DFT results

| crystal | space group | method | atomic volume [Å³ per atom] | experiment |
|---|---|---|---|---|
| LiMg2In2 | Cmcm, #63 | PBEsol | 21.3 | - |
| Sr2InSbO6 | P2_1/c, #14 | r2SCAN | 13.4 | - |
| ordered AlI1.5Br1.5 | P31m, #157 | rev-vdW-DF2 | 31.8 | - |
| WTc2Sn | Fm-3m | r2SCAN | 15.8 | - |
| Sc4Se5 | I4/m, #87 | r2SCAN | 22.1 | - |
| TlAuCl4 | I4_1/a, #88 | r²SCAN+rVV10 | 27.6 | TlAuCl4 (C2/c): volume = 28.26 Å³/atom (diffraction) |
| Ni3AgN | Pm-3m, #221 | r2SCAN | 10.9 | - |
| LiMgPtGe | F-43m, #216 | r2SCAN | 14.9 | - |
| orthorhombic BaBr2 | - | r2SCAN | 34.6 | volume = 33.90 Å³/atom (diffraction) |
| NbC2O4 | P-1 | r²SCAN+rVV10 | 14.3 | - |
| TlAg2AlTe4 | I-4 | r²SCAN+rVV10 | 32.4 | - |
| LiBI4 | I-4, #82 | r²SCAN+rVV10 | 34.8 | - |